{"formula": "PdF2-type NiF2", "sg": "Pa-3", "case": "spins parallel", "xc": "r2SCAN+rVV10", "largest spin moment on one atom [μB]": 1.776, "lab value": "NiF2 (rutile with small orthorhombic distortion below TN, P42/mnm): ordered moment 1.96 μB (single crystal, for Ni, 10 K, high-energy nonresonant magnetic x-ray diffraction)"}
{"formula": "PdPt2Co", "sg": "P4/mmm", "case": "up-up-down-down magnetic structure", "xc": "DFT-LDA", "largest spin moment on one atom [μB]": 1.692}
{"formula": "MnLiAs", "sg": "P4/nmm", "xc": "HSE06 hybrid DFT", "remark": "not the ground state; doubtful: the result may owe much to the strain of another method's geometry", "largest spin moment on one atom [μB]": 3.840, "lab value": "MnLiAs (tetragonal, antiferromagnetic, P4/nmm): ordered moment 3.72 μB (for Mn, 1.6 K, neutron powder diffraction)"}
{"formula": "FeCuF4", "sg": "Pbcn", "xc": "PBE+U", "largest spin moment on one atom [μB]": 3.810}
{"formula": "Ag3VSe4", "sg": "Ima2", "xc": "HSE06 hybrid DFT", "largest spin moment on one atom [μB]": 1.247}
{"formula": "Sc2MnTeO8", "sg": "Cmmm", "case": "spins alternating (110) planes", "xc": "HSE06 hybrid DFT", "largest spin moment on one atom [μB]": 3.012, "median energy of the optical transitions [eV]": 7.837}
{"formula": "Fe2Se3O12", "sg": "P21/c", "xc": "HISS", "remark": "not the ground state", "largest spin moment on one atom [μB]": 4.293}
{"formula": "MnMg2Cl6", "sg": "C2/m", "case": "ferromagnetic order", "xc": "r2SCAN meta-GGA", "largest spin moment on one atom [μB]": 4.523}
{"formula": "HfVS4", "sg": "C2/m", "case": "on the lattice of HfSnS4", "xc": "HSE06+D3(BJ)", "largest spin moment on one atom [μB]": 1.146}
{"formula": "MnNa2F6", "sg": "P-31m", "case": "AFM, alternating (11-20) planes", "xc": "r2SCAN+rVV10", "largest spin moment on one atom [μB]": 2.571, "energy relative to the ferromagnetic start [meV per Mn atom]": -0.16}
{"formula": "Cu2CoO3", "sg": "Cmmm", "xc": "HSE06 hybrid DFT", "remark": "not the ground state; doubtful", "largest spin moment on one atom [μB]": 2.698}
{"formula": "PbBi2FeO6", "sg": "R3", "xc": "BEEF-vdW", "largest spin moment on one atom [μB]": 1.664}
{"formula": "GaV2S4", "sg": "I41/amd", "case": "under uniaxial strain of -2% in the [110] direction", "xc": "HSE06 hybrid DFT", "largest spin moment on one atom [μB]": 2.063}
{"formula": "Pd7CoSi2", "sg": "I4/mmm", "xc": "DFT (PBEsol)", "largest spin moment on one atom [μB]": 2.082}
{"formula": "CrSrLi2O4", "sg": "I-42m", "xc": "SCAN", "largest spin moment on one atom [μB]": 1.798}
{"formula": "AlCr2YO6", "sg": "R3", "case": "ordered R3 structure with 50% unlike-atom pairs", "xc": "r2SCAN meta-GGA", "remark": "not the ground state", "largest spin moment on one atom [μB]": 2.605, "energy relative to the R3 order with 100% unlike pairs [meV/atom]": -10.99}